Calculated properties

Within r2SCAN, tetragonal barium gold gallium selenide (BaAuGaSe<sub>3</sub>) (space group P4/mcc) is found to have a volumetric mass density of 6.47 g/cc, a decomposition energy (negative if stable) of 21 meV per atom and a cohesive energy of 3.80 eV atom⁻¹.
Within r2SCAN+U, monoclinic V<sub>2</sub>B<sub>2</sub>O<sub>5</sub> (space group P2<sub>1</sub>/c) is found to have a max. atomic moment of 2.25 μ_B, a magnetization of 0.00 T and an energy advantage of parallel spin alignment over the best alternative arrangement of -67 meV per magnetic atom.
trigonal indium sulfide (In<sub>2</sub>S<sub>3</sub>) (space group P-3m1) was studied in r2SCAN+rVV10, where its volumetric mass density equals 4.58 g/cc and its cohesive energy equals 3.67 eV atom⁻¹. Experimentally, In2S3 (I41/amd) has a density of 4.63 g/cm³ and a cohesive energy of 3.45 eV per atom (heats of formation).
Within r2SCAN, Y4MnFe3O12 (space group P21/c) is found to have a compression modulus of 186 GPa.
Within r2SCAN+rVV10, monoclinic SnCu<sub>2</sub>PS<sub>4</sub>F (space group P2<sub>1</sub>/c) is found to have a calculated direct band gap of 1.33 eV.
Within r2SCAN, YMgIr2CuZn (space group Cm) is found to have a volumetric mass density of 10.59 g/cc, a decomposition energy (negative if stable) of 7 meV per atom, a cohesive energy of 4.78 eV atom⁻¹ and an electronic DOS g(E<sub>F</sub>) of 0.43 per eV per atom.
Within r2SCAN, monoclinic barium iron cobalt arsenide (Ba<sub>2</sub>FeCo<sub>3</sub>As<sub>4</sub>) (space group Cm) is found to have a compression modulus of 61 GPa.
Within r2SCAN, the (012) surface of orthorhombic strontium cobalt nickel phosphide (Sr<sub>3</sub>Co<sub>2</sub>Ni<sub>4</sub>P<sub>6</sub>) (space group Immm) is found to have a work function φ of 4.22 eV.
In6B (space group P-1) was studied in r2SCAN, where its volumetric mass density equals 6.82 g/cc, its cohesive energy equals 2.89 eV atom⁻¹ and its electronic DOS g(E<sub>F</sub>) equals 0.39 per eV per atom.
Within r2SCAN, rhombohedral intermetallic Mg<sub>2</sub>MnAl<sub>3</sub> (space group R-3m) is found to have a V/N of 17.2 Å^3/atom.
Within r2SCAN, rhombohedral yttrium gallium nitride (YGa<sub>4</sub>N<sub>5</sub>) (space group R3m) is found to have a V/N of 12.2 Å^3/atom.
Within r2SCAN+U, rhombohedral TcVTi<sub>4</sub>BaNaO<sub>14</sub> (space group R3) is found to have a magnetic moment of 0.00 μ_B/atom.
Within r2SCAN+rVV10, Mn2VS3 (space group Cmcm) is found to have a magnetic moment of 0.00 μ_B/atom.
orthorhombic potassium metavanadate (KVO<sub>3</sub>) (space group Pbcm) was studied in HSE06, where its calculated energy gap equals 4.66 eV. Measurements on it find a band gap of 3.1 eV (powder, 295 K, diffuse reflectance).
orthorhombic Ba<sub>3</sub>P<sub>2</sub>F<sub>4</sub> (space group C222) was studied in HSE06, where its calculated direct band gap equals 1.30 eV and its calculated band gap in the presence of spin-orbit coupling equals 1.29 eV.
Within r2SCAN, W5Ge3 (space group I4/mcm) is found to have a V/N of 15.1 Å^3/atom.
Within r2SCAN, W2MoN5 (space group Cm) is found to have a volumetric mass density of 10.78 g/cc.
trigonal bismuth indium niobium telluride (BiInNbTe<sub>5</sub>) (space group P3) was studied in r2SCAN+rVV10 (remark: the magnetic order is undecided), where its magnetic moment equals 0.06 μ_B/atom.
Within r2SCAN+rVV10, monoclinic GeMoSe<sub>5</sub> (space group Pc) is found to have an E<sub>f</sub> of -0.39 eV atom⁻¹.
Within r2SCAN, the (011) surface of monoclinic magnesium beryllium hydride (MgBe<sub>2</sub>H<sub>6</sub>) (space group C2/c) is found to have a specific surface energy of 0.38 J/m^2.
triclinic La<sub>2</sub>SiO<sub>4</sub> (space group P1) was studied in r2SCAN, where its volumetric mass density equals 5.35 g/cc, its decomposition energy (negative if stable) equals 59 meV per atom and its cohesive energy equals 6.75 eV atom⁻¹.
monoclinic Sn<sub>2</sub>ZnSiO<sub>5</sub> (space group P2<sub>1</sub>) was studied in r2SCAN+rVV10, where its volumetric mass density equals 5.07 g/cc, its decomposition energy (negative if stable) equals 70 meV per atom and its cohesive energy equals 5.06 eV atom⁻¹.
Within HSE06, with r2SCAN's spin-orbit correction, Cu3In3Ga2P2S6 (space group P-42c) is found to have a calculated absorber band gap in the cell of 1.60 eV.
Within r2SCAN+U, monoclinic niobium molybdenum oxide (Nb<sub>2</sub>MoO<sub>6</sub>) (space group P2/c) is found to have an E<sub>f</sub> of -2.63 eV atom⁻¹.